Calculated properties

| crystal | space group | system | theory | remark | result | experiment |
|---|---|---|---|---|---|---|
| Sb2Ga2PAs3 | Pmm2, no. 25 | - | PET-OMAD-S (machine-learned potential) | - | volume 26.3 Å³/atom | - |
| CdSnF6 | Fm-3m, no. 225 | - | r²SCAN | - | volume 18.3 Å³/atom | CdSnF6 (R-3): volume = 15.06 Å³/atom (diffraction) |
| BaHfV2O8 | P-3m1, no. 164 | +2% (10-10) biaxial strain, out-of-plane dimension fixed | HSE06 | - | calculated band gap 4.52 eV | - |
| KBa2SbO | P4/mmm, no. 123 | - | PBEsol | - | volume 29.8 Å³/atom | - |
| AgCuCdSiSe4 | I-4, no. 82 | - | HSE06 | - | lattice constant a 5.826 Å; lattice constant c 11.42 Å; density 5.377 g/cm³; mean distance to the nearest neighbour 2.405 Å; shortest distance from Cu to its first shell of neighbours 2.442 Å; longest distance from Cu to its first shell of neighbours 2.442 Å | - |
| Sr2Mg2HfScAu4 | C222, no. 21 | - | HSE06 | - | calculated band gap 0.00 eV | - |
| rhombohedral bismuth selenide | - | uniaxial [11-20] strain of +1.2% | rVV10 | - | energy relative to the unstrained cell 0.758 meV/atom; uniaxial stress, positive in tension 0.675 GPa | - |
| tin disulfide | R-3m, no. 166 | (0001) biaxial strain, ε = +0.8% | PET-MAD-S 1.6+D3(BJ) (machine-learned potential) | - | energy relative to the unstrained cell 1.500 meV/atom; mean in-plane stress, positive in tension 1.292 GPa | - |
| Sc2Se2Te | Immm, no. 71 | - | LDA | - | hole mass (harmonic mean over directions) 0.224 m_e | - |
| TaAu5 | C2/m, no. 12 | - | r²SCAN | without LO-TO splitting | top optical phonon 158 cm-1 | - |
| beryllium oxide | Fm-3m, no. 225 | - | HSE06 | - | calculated smallest direct gap 10.82 eV | BeO (bromellite, P63mc): band gap = 10.2 eV |
| NaCa2AsO | P4/mmm, no. 123 | - | PBEsol | - | calculated band gap 0.84 eV | - |
| Ni2Al3 | I4/mmm | - | PET-OMat-S (machine-learned potential) | - | volume 12.8 Å³/atom | - |
| GaAlN2 | Pmm2, no. 25 | - | DD-r2SCANH | - | calculated smallest direct gap 4.630 eV | - |
| CaPtWO6 | P312, no. 149 | using the SrPtWO6 cell parameters | PBEsol | - | calculated smallest direct gap 1.938 eV | - |
| In4PAsSb2 | I-42m, no. 121 | - | PBEsol | - | calculated band gap 0.00 eV | - |
| YLuInO2 | I4mm, no. 107 | - | optPBE-vdW | - | calculated band gap 0.00 eV | - |
| PdZn5 | P-62m | - | HSE06 | - | volume 14.4 Å³/atom | - |
| L21 MnPd2In | - | (001) biaxial strain, ε = +1.5% | SOGGA | - | density of states within about 0.2 eV of the Fermi level 0.493 states/eV per atom; mean Fermi velocity 6.723 10⁵ m/s; spin polarisation near the Fermi level -24.72 %; largest spin moment on one atom 3.857 μB; energy relative to the unstrained cell 0.690 meV/atom; mean in-plane stress, positive in tension 0.442 GPa | unstrained MnPd2In (Fm-3m): ordered moment = 4.3 μB (powder, for Mn, neutron diffraction) |
| In4As3Sb | R3m | - | r²SCAN | - | volume 30.1 Å³/atom | - |
| MgCdZn2S4 | P-42m, no. 111 | - | r2SCAN+D3(BJ) | - | volume 21.4 Å³/atom | - |
| Ag2TiInO4 | C2/m, no. 12 | - | HISS | not the ground state | largest spin moment on one atom 0.789 μB | - |
| LiSc2AuO2Te2 | P-4m2 | - | r²SCAN | - | density 6.737 g/cm³; mean distance to the nearest neighbour 2.450 Å; lattice constant a 3.846 Å; lattice constant c 9.683 Å; mean distance from the Sc site to its 4 nearest neighbours 2.135 Å | - |
| Ba2LiMgAu4Zn4 | C2/m, no. 12 | - | PBEsol | - | energy of formation -0.49 eV/atom | - |
| SnGe | Imm2 | +2.25% shear strain between [010] and [100] | GFN1-xTB (tight binding) | - | lowest optical phonon at the zone centre (negative if imaginary) 25.61 cm⁻¹ | - |
| Y4Sc2WO12 | P1, no. 1 | - | vdW-DF2 | doubtful | hole mass (harmonic mean over directions) 3.587 m_e | - |
| Ca2Sn4SeS5 | Cmmm, no. 65 | - | mBEEF | - | volume 25.1 Å³/atom | - |
| Zn2Ni3As | R-3m, no. 166 | - | PBEsol | - | lowest optical phonon at the zone centre (negative if imaginary) -82.70 cm⁻¹ | - |
| MgCdTe2 | P-4m2, no. 115 | (001) biaxial strain, ε = -1.2% | PBEsol+D3 | - | energy relative to the unstrained cell 0.914 meV/atom; mean in-plane stress, positive in tension -0.442 GPa | - |
| Cr4Ga | I4/m, no. 87 | - | LDA | - | density of states within about 0.2 eV of the Fermi level 0.714 states/eV per atom | - |
| AgAl | P2/m, no. 10 | - | r²SCAN | - | volume 16.4 Å³/atom | AgAl (R-3m): volume = 17.18 Å³/atom (diffraction) |
| HgZn5Se2Te4 | P3m1, no. 156 | - | PET-OMAD-S (machine-learned potential) | - | lowest optical phonon at the zone centre (negative if imaginary) 20.84 cm⁻¹; mean lattice thermal conductivity at 300 K 2.805 W/(m K); lattice thermal conductivity across the c axis at 300 K 3.412 W/(m K); lattice thermal conductivity along the c axis at 300 K 1.593 W/(m K); mean lattice thermal conductivity at 300 K with a single isotope of each element 2.866 W/(m K) | - |